First-principles data

Task: estimate the HSE06+D3 result for β-InSe (space group P63/mmc, no. 194) (uniaxial strain ε = -1% along [1-100]).
Answer: volume per atom 30.1 Å³ per atom

Q: What does N12 give for CuAlI4 (space group I-4, no. 82)?
A: The volume per atom is 40.7 Å³ per atom.

Task: estimate the r²SCAN+D3(BJ) result for Ta2CSe2 (space group R-3m, no. 166).
Answer: volume per atom 17.3 Å³ per atom

Q: What does rSCAN give for KCl3 (space group R-3m, no. 166)?
A: The volume per atom is 38.3 Å³ per atom.

Q: What does r2SCAN give for BaZn4Ge2Si (space group P4/mmm, no. 123)?
A: The volume per atom is 19.6 Å³ per atom.

Q: What does optB88-vdW give for KLi5H4At2 (space group C222)?
A: The volume per atom is 17.7 Å³ per atom.

Q: What does r2SCAN give for LaIr2Al3 (space group P6/mmm, no. 191)?
A: The volume per atom is 18.1 Å³ per atom.

Task: estimate the r2SCAN result for Rh3Pt (space group I4/mmm, no. 139).
Answer: volume per atom 14.1 Å³ per atom

Task: estimate the optB88-vdW result for fluorite-type SrCl2 (space group Fm-3m, no. 225) ((001) biaxial strain, ε = -4.5%).
Answer: volume per atom 26.7 Å³ per atom
Measurements on unstrained SrCl2 (Fm-3m) find a volume of 28.30 Å³/atom (diffraction).

Task: estimate the r2SCAN result for Hf2InN (space group R3m, no. 160).
Answer: volume per atom 16.8 Å³ per atom

Task: estimate the HSE06 result for MgNi2Al (space group P4/mmm, no. 123).
Answer: volume per atom 12.8 Å³ per atom

Q: What does PET-OMAD-S (machine-learned potential) give for Ga2Al (space group C2/m, no. 12)?
A: The volume per atom is 17.1 Å³ per atom.

Q: What does BEEF-vdW give for RbHS (space group Cmc21) (at 3 GPa)?
A: The volume per atom is 23.1 Å³ per atom.

Q: What does HSE06 give for KGaSe2 (space group I4/mcm, no. 140)?
A: The volume per atom is 26.8 Å³ per atom.

Q: What does PBEsol give for LiGaSeS (space group I212121, no. 24)?
A: The volume per atom is 21.3 Å³ per atom.

Task: estimate the HSE06 result for BaW2S6 (space group C2/m).
Answer: volume per atom 25.1 Å³ per atom

Q: What does LDA give for PbMg5Se6 (space group C2/m, no. 12)?
A: The volume per atom is 21.5 Å³ per atom.

Q: What does r2SCAN give for ordered CdS0.75Se0.25 (space group I4/mmm, no. 139) (uniaxial strain ε = -2% along [100])?
A: The volume per atom is 20.8 Å³ per atom.

Task: estimate the WC result for rock-salt NaBr.
Answer: volume per atom 26.3 Å³ per atom
In experiments on NaBr (Fm-3m), the volume is 26.64 Å³/atom (diffraction).

Q: What does r2SCAN give for Cs2SrSnCl6 (space group Fm-3m)?
A: The volume per atom is 35.7 Å³ per atom.

Q: What does LDA give for Ba4As2BrI (space group R-3m, no. 166)?
A: The volume per atom is 37.3 Å³ per atom.

Task: estimate the r2SCAN result for Ba2GaO4 (space group I4/mmm, no. 139).
Answer: volume per atom 15.3 Å³ per atom

Task: estimate the LDA result for Cd7S2Te5 (space group R3m, no. 160).
Answer: volume per atom 30.8 Å³ per atom

Task: estimate the WC result for GaAs (space group P63/mmc, no. 194).
Answer: volume per atom 19.1 Å³ per atom
As measured, GaAs (F-43m) has a volume of 22.59 Å³/atom (diffraction).

Q: What does r2SCAN give for Mg4Cu3AgSb4 (space group P-43m, no. 215)?
A: The volume per atom is 20.5 Å³ per atom.

Q: What does r2SCAN give for BaPdCuGa (space group R3m) (+3% biaxial strain in the (0001) plane)?
A: The volume per atom is 24.4 Å³ per atom.

Q: What does rVV10 give for ordered GeS0.5Se1.5 (space group P-3m1, no. 164)?
A: The volume per atom is 22.9 Å³ per atom.

Task: estimate the r2SCAN result for SrMg2Hf2O7 (space group I4/mmm, no. 139).
Answer: volume per atom 12.4 Å³ per atom

Q: What does PBE0 give for CuInSSe (space group I212121, no. 24)?
A: The volume per atom is 22.9 Å³ per atom.

Q: What does PBEsol give for In2AlBi3 (space group Cm, no. 8)?
A: The volume per atom is 27.9 Å³ per atom.

Q: What does PET-OMat-S (machine-learned potential) give for MnFe2Al3 (space group P4/mmm, no. 123) (at p = 8 GPa)?
A: The volume per atom is 11.6 Å³ per atom.

Task: estimate the PBEsol result for hexagonal MoP ((0001) biaxial strain, ε = +1.5%).
Answer: volume per atom 14.4 Å³ per atom
As measured, unstrained MoP (P-6m2) has a volume of 14.35 Å³/atom (diffraction).